Computed values

Formula & Space group & Functional & Result & expt. \\
\hline
ordered SrMgPtSi1.5Ge0.5 & C2 & DFT-r2SCAN & crystallographic density Dx 6.506 g/cc; mean nearest-neighbour (NN) spacing 2.639 angstrom; unit cell dimension a 6.018 angstrom; b 10.86 angstrom; lattice parameter c 6.025 angstrom; interaxial angle β in the conventional cell 91.20 degrees & - \\
TiSe2Cl2 & P-1 & r²SCAN+D3(BJ) & crystallographic density Dx 3.948 g/cc; mean nearest-neighbour (NN) spacing 2.363 angstrom; unit cell dimension a 6.325 angstrom; b 6.622 angstrom; lattice parameter c 6.958 angstrom; ⟨d⟩ from the Ti site to its 8 NNs 2.579 angstrom & - \\
Sc2AgF8 & C2/m & DFT-r2SCAN & crystallographic density Dx 4.179 g/cc; mean nearest-neighbour (NN) spacing 2.058 angstrom; unit cell dimension a 6.792 angstrom; b 10.64 angstrom; lattice parameter c 3.886 angstrom; interaxial angle β in the conventional cell 98.11 degrees & - \\
Ni2Si & P-62m & DFT-r2SCAN & crystallographic density Dx 7.538 g/cc; mean nearest-neighbour (NN) spacing 2.327 angstrom; unit cell dimension a 6.402 angstrom; lattice parameter c 2.708 angstrom; avg. 1NN shell distance (Ni site) 2.441 angstrom & Ni2Si (orthorhombic, Pnma): density 7.23 g/cm³ \\
Hf3SiO8 & Immm & DFT-PBEsol & crystallographic density Dx 8.567 g/cc; mean nearest-neighbour (NN) spacing 1.909 angstrom; unit cell dimension a 6.169 angstrom; b 6.558 angstrom; lattice parameter c 6.626 angstrom; avg. distance from Si to its 6 NNs 1.843 angstrom & - \\
Tl2NaRhF6 & Fm-3m & DFT-PBEsol & crystallographic density Dx 7.113 g/cc; mean nearest-neighbour (NN) spacing 2.210 angstrom; unit cell dimension a 8.461 angstrom; ⟨d⟩ from the Tl site to its 12 NNs 2.995 angstrom & density 7 g/cm³ (elpasolite, powder), a = 8.526 Å \\
NaMgAgF6 & P312 & DFT-r2SCAN & crystallographic density Dx 3.781 g/cc; mean nearest-neighbour (NN) spacing 2.037 angstrom; unit cell dimension a 5.375 angstrom; lattice parameter c 4.724 angstrom; ⟨d⟩ from the Ag site to its 6 NNs 2.091 angstrom & - \\
YSc6GaN8 & Cmmm & DFT-HSE06 & crystallographic density Dx 4.883 g/cc; mean nearest-neighbour (NN) spacing 2.210 angstrom; unit cell dimension a 6.350 angstrom; b 9.101 angstrom; lattice parameter c 6.359 angstrom; ⟨d⟩ from the Ga site to its 6 NNs 2.217 angstrom & - \\